Computed values

Hg3SSeTe (space group Cm, no. 8) by LDA (remark: doubtful: it includes the strain energy of another functional's geometry) => formation energy per atom -0.15 eV atom⁻¹
CaAgI2Br (space group C2, no. 5) by r2SCAN => volume per atom 34.0 Å3/atom
Hf2SiGe (space group Pmn21) by r2SCAN => mean nearest-neighbour (NN) distance of silicon for a coordination number of 9 2.720 angstrom
LaBiO2Se (space group I4mm) by r2SCAN => ε∞ (isotropic average) 7.625, isotropically averaged refractive index n(λ → ∞) 2.761
MgCr2SnO6 (space group R3) by PBEsol+DMFT => largest screened d-shell local moment in the paramagnetic phase 2.934 Bohr magnetons, highest instantaneous on-site magnetic moment of the d electrons 3.069 Bohr magnetons
Sb2AsS2 (space group C2/m), at 2 GPa by optB88-vdW => mean density of states in a window of roughly ±0.2 eV centred on EF 0.016 states/eV per atom
Mg2CdSc6In3 (space group C2/m, no. 12) by PBEsol => volume per atom 21.7 Å3/atom
lithium oxide (Li2O) (space group P4_2/mnm, no. 136), (110) in-plane biaxial strain of -2.4% by r2SCAN+D3(BJ)-ATM => static εr 7.0; vs measured: unstrained Li2O (Fm-3m): static permittivity 6 (at 7-15 GHz, before irradiation, microwave cavity perturbation)
VRu2Si (space group Fm-3m, no. 225) by LAK (remark: not the ground state) => mean density of states in a window of roughly ±0.2 eV centred on EF 0.552 states/eV per atom, average Fermi velocity 2.098 10⁵ m/s, spin polarization around the Fermi energy 99.79 %, largest on-site spin moment 1.069 Bohr magnetons
Ir4Cu3 (space group R3, no. 146), P = 20 GPa by r2SCAN => theoretical band gap Eg 0.00 eV
orthorhombic mercury(II) oxide, sheared by +2.25% between the [100] and [001] axes by r2SCAN+D3(BJ) => lowest zone-centre optic mode frequency (negative when imaginary) 36.26 cm-1
BaCaCdAg (space group Amm2, no. 38) by HSE06 => theoretical band gap Eg 0.00 eV
MgK2ZnH4F2 (space group I4/mmm, no. 139) by PET-MAD-S 1.6 (machine-learned potential) (remark: doubtful: the cell and its end members may not have kept one structure) => enthalpy of mixing ΔH_mix from the Fm-3m end members MgK2ZnF6 and MgK2ZnH6 -19.72 meV per atom
LaAlF6 (space group Fm-3m, no. 225) by HSE06+BSE (remark: doubtful) => binding energy Eb of the lowest-energy direct exciton 2.869 eV, optical gap (lowest bright exciton) 6.570 eV, RI at 589 nm (incl. excitons) 1.416
Ta2Ti3Mn (space group R-3m) by PBEsol (remark: without LO-TO splitting) => top zone-centre optical mode 373 cm-1
LuFCl2 (space group C2/c, no. 15) by r2SCAN => volume per atom 19.5 Å3/atom
SiSSe (space group Ima2), +2% biaxial strain in the (010) plane, other dimensions held by HSE06+D3 => lowest zone-centre optic mode frequency (negative when imaginary) 45.58 cm-1
CaLa2InS (space group P4/mmm, no. 123) by WC => volume per atom 31.3 Å3/atom
Ti2Mo2S5Se3 (space group P3m1) by r2SCAN+D3(BJ) (remark: without LO-TO splitting) => top zone-centre optical mode 446 cm-1
RuIn3 (space group P4_2/mnm, no. 136), (110) in-plane biaxial strain of -1% by PBEsol => lowest zone-centre optic mode frequency (negative when imaginary) 49.14 cm-1
BaHN (space group Cmcm) by HSE06 => theoretical band gap Eg 2.37 eV
PNO (space group I2_12_12_1, no. 24) by r2SCAN => ΘD (elastic) 664.2 K
Mg2Cd3Se3S2 (space group Cm) by PBEsol => hole effective mass mh* harmonically averaged over directions 0.369 m0, polycrystalline shear modulus in the Voigt-Reuss-Hill approximation 16.09 GPa, Hill-averaged Young's modulus 43.86 GPa, maximum zone-centre phonon frequency ω_max of the modelled cell 339.6 cm-1, enthalpy of mixing ΔH_mix from the Cm end members Mg2Cd3Se5 and Mg2Cd3S5 4.849 meV per atom, Hill-averaged Poisson ratio 0.363
rhombohedral bismuth, +1.5% axial strain in the [1-100] direction by BEEF-vdW => volume per atom 39.0 Å3/atom; vs measured: unstrained Bi (R-3m): volume 35.38 Å³/atom (diffraction)